RuCo (R3̄m, rhombohedral), +2.25% shear strain between [11-20] and [0001]; PBEsol (remark: not the ground state; doubtful); net moment: 0.45 μB/atom
MnFeP₂ (Pmn2₁, orthorhombic); PBEsol; net moment: 0.22 μB/atom
bcc Fe (Im-3m); revTPSS; net moment: 2.16 μB/atom; vs measured: saturation moment per atom = 2.2 μB (bcc, 0 K)
Sr₂NiBi₂O₆ (Cmce, orthorhombic); PBE+U; net moment: 0.00 μB/atom
TaMn2 (P63/mmc); PBEsol; net moment: 0.09 μB/atom
wüstite (FeO), +1.5% uniaxial strain along [111]; PBE; net moment: 2.00 μB/atom
PtMnSTe (R3m); vdW-DF-cx; net moment: 0.80 μB/atom
WVO₄ (P2/m, monoclinic), +1.5% uniaxial strain along [001]; r2SCAN; net moment: 0.00 μB/atom
MnV₂O₆ (C2/m, monoclinic), on the lattice of CoV2O6; LDA; net moment: 0.56 μB/atom
calcite-type VBO₃ (R3̄c, rhombohedral), spins ferromagnetic; optB86b-vdW; net moment: 0.40 μB/atom; vs measured: VBO3 (R-3c): saturation moment per atom = 0.362 μB (single crystal, static magnetisation)
Na2VAlO4 (C2/m), spins alternating (010) planes; PBE; net moment: 0.00 μB/atom
MnZnO₂ (Pmc2₁, orthorhombic); SCAN; net moment: 1.25 μB/atom
CsCuCl₃ (P6₃/mmc, hexagonal); r2SCAN; net moment: 0.20 μB/atom
Fe3Si (Fm-3m); r2SCAN; net moment: 1.52 μB/atom; vs measured: saturation moment per atom = 1.21 μB (D0_3 (AlFe3 type), 6.5 K)
Ni₃Fe (R3̄m, rhombohedral), +1% biaxial strain in the (11-20) plane, other dimensions held; PBEsol; net moment: 1.08 μB/atom; vs measured: unstrained Ni3Fe (Pm-3m): saturation moment per atom = 1.183 μB (magnetic induction)
TiV2NbSe8 (Cmm2); LAK; net moment: 0.25 μB/atom
Ru₃Co (Imm2, orthorhombic), +3% uniaxial strain along [010]; LDA; net moment: 0.00 μB/atom
Mn₂AsBr (P3m1, trigonal), at 4 GPa; r2SCAN; net moment: 0.00 μB/atom
MoVSe₄ (P6̄m2, hexagonal); rev-vdW-DF2; net moment: 0.14 μB/atom
V₃GaSn (Pnma, orthorhombic); PBE; net moment: 0.00 μB/atom
MgCd2CoO4 (Cm); r2SCAN; net moment: 0.00 μB/atom
BaCo₂Bi₂O (P4/mmm, tetragonal), -1.5% biaxial strain in the (001) plane; PBE; net moment: 0.57 μB/atom
Rb₃FeO₃ (C2/m, monoclinic); PBE+U; net moment: 0.00 μB/atom
Cu2NiSe3 (P-6m2), at 3 GPa; PBEsol (remark: doubtful: the smearing may have much effect on the result); net moment: 0.00 μB/atom